Calculated properties

Crystal, Symmetry, Case, Method, Remark, Highest phonon wavenumber at q = 0 (without LO–TO splitting) [cm⁻¹], lab value
α-Sn, Fd-3m, -, GFN1-xTB (tight binding), without LO-TO splitting, 214, "Sn (alpha (diamond cubic), Fd-3m): highest zone-centre phonon 196.7 cm⁻¹ (film, 300 K, Raman mapping)"
Ga4TeSe2S, P3m1, "-3.6% biaxial strain in the (0001) plane, other dimensions held", PBE+D3(BJ), without LO-TO splitting, 334, -
In3AsSb2, Imm2, at 4 GPa, PET-OMat-S (machine-learned potential), without LO-TO splitting, 222, -
PbAlLa, I4_1md, -, PET-OMat-S (machine-learned potential), without LO-TO splitting, 288, -
CaF2-type NiSi2, -, -1% biaxial strain in the (111) plane, SevenNet-l3i5 (machine-learned potential), without LO-TO splitting, 278, -
AlCoMoTi, F-43m, -, EAM (force field), without LO-TO splitting, 277, -
MnGe2, I4/mcm, -, PBE, without LO-TO splitting, 306, -
NiO, P4/nmm, -, LDA, without LO-TO splitting, 648, "NiO (R-3m): highest zone-centre phonon 398.6 cm⁻¹ (295 K, infrared reflectivity)"